tetragonal Mn1 Se4 Te1 Zn4 (I-4, no. 82), on the lattice of Cd4MnSe4Te by r2SCANh => net magnetic moment 0.5 μB/atom
monoclinic ordered LiSn1.5Si0.5Te3 (C2/m, no. 12) by GGA-PBEsol => formation energy -0.4 eV/atom
trigonal C4 Nb2 Ti1 W1 (P3m1, no. 156) by MACE-MPA-0 (machine-learned potential) (remark: doubtful: the cell is unstable against strain in DFT) => elastic constant C11 278.9 GPa, elastic constant C12 318.3 GPa, elastic constant C13 114.8 GPa, elastic constant C33 288.1 GPa, elastic constant C44 69.08 GPa
CO2 phase I, at 2 GPa by HSEsol => calculated band gap 8.7 eV
monoclinic Br3 S1 (Cm, no. 8) by GLLB-SC (remark: doubtful) => mean electron effective mass 2.32 m_e
tetragonal Au2 Pb1 Sn3 (P4_2/mcm, no. 132) by GGA-PBEsol => highest zone-centre vibration of the computed cell 147.6 cm⁻¹, energy relative to the Pn-3m order -8.733 meV/atom
trigonal Al4 As6 B1 Ga1 (P3m1, no. 156) by PET-OMAD-S (machine-learned potential) => volume 21 Å³/atom
ilmenite-type MgGeO3 by DD-r2SCANH => calculated band gap 7.5 eV; vs observed: MgGeO3 (Pbca): optical gap 5.68 eV (polycrystal, 295 K, diffuse reflectance)
Sr2UNiO6 (Fm-3m) by GGA-PBEsol => calculated band gap 0.7 eV
orthorhombic Ca2 Cd1 Te3 (Immm, no. 71) by PET-OMAD-S (machine-learned potential) => volume 30 Å³/atom
monoclinic Co1 Pd2 Si4 Ti1 (Pm, no. 6) by r²SCAN => density of states within about 0.2 eV of the Fermi level 0.403 states/eV per atom
rhombohedral Bi1 Ni1 O3 (R3c, no. 161), -1% uniaxial strain along [0001] by HSE => calculated band gap 0.0 eV; vs observed: unstrained Bi1 Ni1 O3 (triclinic distorted perovskite, P-1): band gap 1.1 eV (powder, soft X-ray emission and absorption)
tetragonal Fe5 Si7 (I4mm, no. 107), -3% biaxial strain in the (001) plane by r²SCAN => net magnetic moment 0.4 μB/atom
monoclinic Cu1 Ru1 Sr2 Zn6 (C2/m, no. 12) by PET-MAD-S 1.6 (machine-learned potential) => shear modulus (Hill average) 21.41 GPa, Young's modulus (Hill average) 57.72 GPa, Poisson's ratio (Hill average) 0.348, longitudinal speed of sound in a polycrystal 3.932 km/s, transverse speed of sound in a polycrystal 1.897 km/s, elastic Debye temperature 232.2 K
InGa4Sb2As3 (Imm2) by PET-OMat-S (machine-learned potential) => lowest optical phonon at the zone centre (negative if imaginary) 38.50 cm⁻¹
VCu7 (Fm-3m) by HISS => volume 13 Å³/atom